Calculated properties

| crystal | symmetry | case | functional | remark | result | experiment |
|---|---|---|---|---|---|---|
| SrMgZn3 | No. 119 | - | r2SCAN | - | electronic DOS in a window of about ±0.2 eV centered on the Fermi energy 0.531 states/eV per atom; isotropically averaged Drude plasma energy 6.348 eV; Drude plasma frequency for light polarized in the basal plane 6.508 eV; Drude plasma energy ħω_p along the c axis 6.015 eV; ρ_0λ averaged over transport directions 10.20 10⁻¹⁶ Ω m²; ρλ perpendicular to the c-axis 9.338 10⁻¹⁶ Ω m² | - |
| Ca3Sb2 | P-3m1 | - | LDA | - | cell volume per atom 30.6 Å³ per atom | - |
| LaZrPO6 | No. 149 | - | DD-RSH-CAM | - | calculated E_g 6.22 eV | - |
| SnFe3Ge2 | P6/mmm | -1.5% uniaxial strain along [11-20] | HISS | - | min. optical phonon freq. at Γ (imag. as negative) 49.71 cm⁻¹ | - |
| Y2PdRh | No. 123 | - | r2SCAN | - | electronic DOS in a window of about ±0.2 eV centered on the Fermi energy 0.599 states/eV per atom; average v_F 5.445 10⁵ m/s; isotropically averaged Drude plasma energy 5.552 eV; Drude plasma energy ħω_p along the c axis 5.921 eV; ρ_0λ averaged over transport directions 10.94 10⁻¹⁶ Ω m²; ρλ perpendicular to the c-axis 11.14 10⁻¹⁶ Ω m² | - |
| CaInSnH | P3m1 | - | HISS | - | compression modulus 41 GPa | - |
| Al3P2As | No. 156 | (0001) in-plane biaxial strain of +1.5% | r2SCAN | - | elastic strain energy 5.610 meV atom⁻¹; average of the two in-plane principal stresses (tension taken as positive) 2.768 GPa | - |
| Cd3Hg2Zn2S7 | No. 160 | - | PET-OMat-S (machine-learned potential) | - | min. optical phonon freq. at Γ (imag. as negative) 19.15 cm⁻¹; orientation-averaged phonon thermal conductivity at room temperature 1.896 W/m-K; κ_L (⊥ c, 300 K) 2.073 W/m-K; lattice contribution to the c-axis thermal conductivity at room temperature 1.544 W/m-K; isotopically pure lattice thermal conductivity κ_pure at room temperature, averaged over x, y and z 1.921 W/m-K | - |
| SrCa2I6 | No. 174 | - | LDA | - | calculated E_g 2.51 eV | - |
| Na3TaS4 | No. 121 | - | r2SCAN | - | enthalpy of formation -1.33 eV atom⁻¹ | - |
| ScTaN2 | No. 160 | - | HSE06 | doubtful | calculated lowest direct band-gap energy E_dir 0.667 eV | - |
| Zr2PdAl3 | No. 166 | +1.5% uniaxial strain parallel to [1-100] | r2SCAN | - | average strain perpendicular to the loading direction -0.319 % | - |
| L21 TiCo2Al | - | ε = +2% along [110], all other strain components zero | PBEsol | - | calculated E_g 0.00 eV | - |
| Al2SeSBr2 | No. 2 | in the unit cell of Al2SeSCl2 | r2SCAN+D3(BJ) | without LO-TO splitting | maximum zone-center phonon frequency (no LO-TO splitting) 504 cm⁻¹ | - |
| BaCaIr2Ge6 | No. 38 | at 12 GPa | PBEsol | - | calculated E_g 0.00 eV | - |
| Hf2InB2 | No. 65 | - | r2SCAN-L | - | calculated E_g 0.00 eV | - |
| Cs2KRbPt2C4 | No. 8 | (010) in-plane biaxial strain of -1% | GLLB-SC | - | calculated lowest direct band-gap energy E_dir 2.691 eV | - |
| SrAg5 | F-43m | - | r2SCAN | - | ρ(300 K) 19.8 μΩ-cm | - |
| V2Mn | I4/mmm | -0.5% biaxial strain in the (110) plane | PBEsol | without LO-TO splitting | maximum zone-center phonon frequency (no LO-TO splitting) 365 cm⁻¹ | - |
| HfNbP | P-62m | - | HSE12 | - | cell volume per atom 16.5 Å³ per atom | - |
| BaSnF6 | No. 225 | - | PBEsol | without LO-TO splitting | maximum zone-center phonon frequency (no LO-TO splitting) 582 cm⁻¹ | - |
| SrCaPdGa | No. 38 | - | PBEsol | - | VRH Poisson's ratio 0.293; polycrystalline longitudinal sound velocity 3.482 km/s; aggregate shear-wave velocity V_S 1.884 km/s; Debye temperature from elastic wave velocities 209.6 K | - |
| gurimite (Ba3V2O8) | - | - | r2SCAN+SOC | - | cell volume per atom 15.9 Å³ per atom | volume 15.79 Å³/atom (diffraction) |
| chalcopyrite AgAlS2 | - | - | mBEEF | - | enthalpy of formation -0.91 eV atom⁻¹ | - |